Computed values

Experimentally, MnF3 (C2/c) has a volume of 12.55 Å³/atom (diffraction). Within r²SCAN+U, trigonal MnF₃ (manganese trifluoride) in P3₁21 is found to have a volume per atom of 12.8 Å³ per atom.
Within r²SCAN+rVV10, tetragonal KAg₂TaS₄ in I4̄2m is found to have a theoretical E_gap of 0.97 eV.
Within r2SCAN, orthorhombic PtBe₂ in Cmcm is found to have a volume per atom of 10.6 Å³ per atom.
orthorhombic CsBr₂F in Amm2 was studied in r²SCAN+rVV10, where its net spin moment equals 0.00 μB per atom.
NaPdH3 in Pm-3m was studied in r2SCAN, where its density ρ equals 4.80 g/cc, its signed distance to the hull of all other phases (positive above) equals -60 meV/atom, its crystal binding energy relative to isolated atoms equals 2.74 eV/atom and its Fermi-level density of states equals 0.12 per eV per atom.
Within r2SCAN, rhombohedral CaC₂O₅ in R3̄c is found to have a volume per atom of 9.7 Å³ per atom.
Within PBE, cubic NbIrGa in F4̄3m is found to have a net spin moment of 0.00 μB per atom.
Within r2SCAN, SrAlBO4 in I-4 is found to have a theoretical E_gap of 5.66 eV.